Compound & Space group & Case & Method & Remark & Result & experimental value \\
\hline
ordered Ga$_{0.5}$Al$_{1.5}$O$_3$ & R-3 & +2% uniaxial strain along [11-20] & PET-OMAD-S (machine-learned potential) & - & volume 8.9 Å³ per atom & - \\
ScSnSe$_2$I & I-4m2 & - & DFT (LDA) & - & bulk modulus 45 GPa & - \\
Zr$_3$SiO$_8$ & P2/m & - & SevenNet-l3i5 (machine-learned potential) & - & formation energy -3.01 eV per atom & - \\
La$_2$MoN$_2$O$_2$ & P-6m2 & at 10 GPa & SevenNet-l3i5 (machine-learned potential) & - & volume 14.9 Å³ per atom & - \\
GaH2F & P4/mmm & - & DFT-PBEsol & - & density of states within about 0.2 eV of the Fermi level 0.064 states/eV per atom & - \\
Mg2AsBr & No. 160 & - & r2SCAN+rVV10 & doubtful & hole mass (harmonic mean over directions) 0.345 m_e & - \\
ordered Ta$_{0.4}$Nb$_{0.6}$N & P-6m2 & -0.8% biaxial strain in the (0001) plane & PET-OMat-S (machine-learned potential) & - & energy relative to the unstrained cell 3.440 meV/atom; mean in-plane stress, positive in tension -6.258 GPa & - \\
CoPt$_3$Si$_8$ & Cmmm & +3% uniaxial strain along [001] & DFT-PBEsol & - & density of states within about 0.4 eV of the Fermi level 0.206 states/eV per atom & - \\
lead-tin yellow type I (Pb$_2$SnO$_4$) & P4$_2$/mbc & at 2 GPa & DFT-PBE & - & lattice constant a 8.789 Å; lattice constant c 6.428 Å; density 7.987 g/cm³; mean distance to the nearest neighbour 2.132 Å; shortest distance from Pb to its first shell of neighbours 2.229 Å; longest distance from Pb to its first shell of neighbours 2.338 Å & Pb2SnO4 (tetragonal, P42/mbc) at ambient pressure: a = 8.738 Å \\
In3Ga5N4As4 & P3m1 & -1.5% uniaxial strain along [1-100] & DFT (LDA) & - & theoretical band gap 0.00 eV & - \\
Ta$_2$O$_5$ & Pmm2 & +1.6% biaxial strain in the (001) plane & DFT (LDA) & - & volume 12.4 Å³ per atom & unstrained Ta2O5 (Pmmm): volume 12.73 Å³/atom (diffraction) \\
ordered Hg$_{0.5}$Zn$_{0.5}$S & P3m1 & - & DFT-r2SCAN & without LO-TO splitting & highest zone-center phonon frequency 330 cm⁻¹ & - \\
ordered Sr$_{0.5}$Ca$_{0.5}$Ni$_2$As$_2$ & C2/m & - & DFT-PBE & doubtful: it includes the strain energy of another functional's geometry & formation energy -0.63 eV per atom & - \\
CrFeCuGa & P4mm & - & DFT-PBEsol & - & density of states within about 0.4 eV of the Fermi level 0.812 states/eV per atom; largest spin moment on one atom 2.848 μB & - \\
Pb2Ga2Te5 & Cm & - & r2SCAN+rVV10 & - & theoretical band gap 0.00 eV & - \\
ordered Hf$_{0.5}$Ti$_{0.5}$GeSi & F222 & -3% uniaxial strain along [100] & PET-OMat-S (machine-learned potential) & - & energy relative to the unstrained cell 11.22 meV/atom; uniaxial stress, positive in tension -7.662 GPa & - \\